## CsCl-type CuZr, under biaxial strain of +1.5% in the (111) plane
EAM (force field) results
remark: without LO-TO splitting
highest zone-center phonon frequency: 194 cm-1

## MnCoPd6 (space group P4/mmm)
PBEsol results
formation energy: -0.06 eV/atom

## AlGaIn2S6 (space group R3)
MACE-MPA-0 (machine-learned potential) results
lowest optical phonon at the zone centre (negative if imaginary): 56.24 cm⁻¹

## alpha-cristobalite O2Si, +2% axial strain in the [110] direction
r2SCAN results
hole mass (harmonic mean over directions): 1.711 m_e

## hcp Ti, under biaxial strain of -0.8% in the (10-10) plane
LDA results
lattice constant c: 4.491 Å
density: 4.982 g/cm³
mean distance to the nearest neighbour: 2.777 Å
shortest distance from Ti to its first shell of neighbours: 2.777 Å
longest distance from Ti to its first shell of neighbours: 2.877 Å
strain normal to the (10-10) plane: 0.853 %
experiment: unstrained Ti (P63/mmc): a = 2.951, c = 4.683 Å (polycrystal, X-ray diffraction); unstrained Ti (hcp, P63/mmc): density 4.507 g/cm³ (293 K)

## GaSb (space group I-4m2), under an applied pressure of 1 GPa
optB88-vdW results
calculated band gap: 0.00 eV
experiment: GaSb (ZnS type, F-43m) at ambient pressure: band gap 0.7 eV (298 K)

## C2GeSn3 (space group P3m1)
PET-OMat-S (machine-learned potential) results
shear modulus (Hill average): 34.19 GPa
Young's modulus (Hill average): 88.89 GPa
elastic constant C11: 113.8 GPa
elastic constant C12: 37.13 GPa
elastic constant C13: 60.36 GPa
elastic constant C33: 133.5 GPa

## AsBInP (space group P3m1)
HSEsol results
calculated band gap: 0.00 eV

## hcp Ru (space group P6_3/mmc), under biaxial strain of +0.75% in the (0001) plane
r2SCAN results
lattice constant a: 2.726 Å
lattice constant c: 4.253 Å
density: 12.27 g/cm³
mean distance to the nearest neighbour: 2.646 Å
shortest distance from Ru to its first shell of neighbours: 2.646 Å
longest distance from Ru to its first shell of neighbours: 2.726 Å
experiment: unstrained Ru (P63/mmc): a = 2.704, c = 4.281 Å (293 K); unstrained Ru (cph, P63/mmc): density 12.45 g/cm³ (293 K)

## isoferroplatinum (FePt3)
PW91 results
remark: not the ground state
net magnetic moment: 1.05 μB/atom
experiment: FePt3 (disordered, Fm-3m): saturation moment per atom 1 μB (disordered by plastic deformation, 24.9 at.% Fe)

## C2N2NbTa3 (space group P3m1)
PET-OMat-S (machine-learned potential) results
volume: 13.8 Å³/atom

## Al5Rh (space group Amm2)
PBEsol results
volume: 15.1 Å³/atom

## Au3RbSe2 (space group P-3m1)
PBE results
volume: 32.1 Å³/atom
experiment: volume 28.17 Å³/atom (diffraction)

## Sc2SiZn (space group P4/mmm), under an applied pressure of 1.5 GPa
PET-OMAD-S (machine-learned potential) results
remark: doubtful: it relaxed to a cell whose proportions differ from the given one's by over 8%
volume: 17.1 Å³/atom

## GeI3Na (space group R3m)
r2SCAN results
density: 3.477 g/cm³
mean distance to the nearest neighbour: 2.827 Å
lattice constant a: 8.337 Å
lattice constant c: 11.34 Å
mean distance from the Na site to its 3 nearest neighbours: 3.151 Å

## BaO6SnSrTi (space group Pmm2)
MACE-MPA-0 (machine-learned potential) results
volume: 13.6 Å³/atom